Mo4Se5S3 (Cm), +1% uniaxial strain along [010] by r²SCAN+D3(BJ) => atomic volume 20 Å3/atom
In2MnGeTe5 (P3m1) by rev-vdW-DF2 => magnetic moment 0.5 Bohr magnetons per atom
Fe21Pt2C6 (Fm-3m) by GGA-PBE => length of lattice vector a 10.55 Å
YHg (Pm-3m), -1% biaxial strain in the (001) plane by vdW-DF-cx => N(E) within ~0.2 eV of E_F 1.173 states/eV per atom, average Fermi velocity 3.076 10⁵ m/s, E_strain 1.162 meV atom⁻¹, ⟨σ_∥⟩ (tension positive) -0.653 GPa
PbO, ultrathin sheet, +1.5% biaxial strain in its plane by HSE06@PBE => calculated lowest direct bandgap 3.531 eV
LaFe2AsN (Cmcm), +2% biaxial strain in the (100) plane by GGA-PBEsol => length of lattice vector a 3.761 Å, unit cell dimension b 10.91 Å, c lattice constant 6.963 Å, mass density 7.891 g/cm³, average distance from each atom to its closest neighbor 2.077 Å, min. As–1NN distance 2.440 Å; vs lab value: LaFe2AsN (Cmcm): a = 3.799, b = 11.115, c = 7.187 Å (300 K, powder X-ray diffraction, on the paper's own axes)
Cs2NaScI6 (Fm-3m) by GGA-PBE => atomic volume 46 Å3/atom
Cd2OFCl (Cmme) by GGA-PBE => electron effective mass 0.28 m0
cubic CsI by r²SCAN => electron effective mass 0.30 m0; vs lab value: electron mass 0.42 m_e (CsCl type, band mass, not polaron mass)
Cd3Mg3S4Se2 (P3m1) by GGA-PBE => direction-averaged hole mass m_h (harmonic mean) 0.484 m0
Ba2TiZrO6 (P4/mmm), +2% uniaxial strain along [100], other dimensions held by PBEsol+U => calculated band gap E_g 2.4 eV; vs lab value: unstrained Ba2TiZrO6 (alloy, Pm-3m): band gap 3.3 eV (diffuse reflectance)
21R-SiC, +1.5% uniaxial strain along [1-100] by PET-MAD-S 1.6 (machine-learned potential) => E_strain 3.059 meV atom⁻¹, uniaxial normal stress (compression negative) 6.301 GPa
MnNbO4 (Cmmm) by MACE-MPA-0 (machine-learned potential) (remark: not the ground state) => lowest optical phonon frequency at Γ (imaginary shown as negative) -45.99 cm⁻¹
SnSiO4 (C2), -1.2% biaxial strain in the (010) plane by GGA-PBE => length of lattice vector a 9.033 Å, unit cell dimension b 5.301 Å, c lattice constant 9.065 Å, mass density 3.227 g/cm³, average distance from each atom to its closest neighbor 1.767 Å, min. Si–1NN distance 1.624 Å
CuAlO2 (P63/mmc), on the lattice of CuGaO2 by GGA-PBEsol => calculated lowest direct bandgap 2.296 eV
AgCuCl2 (P3m1), +2.4% biaxial strain in the (0001) plane by GFN1-xTB (tight binding) (remark: doubtful) => direction-averaged hole mass m_h (harmonic mean) 4.252 m0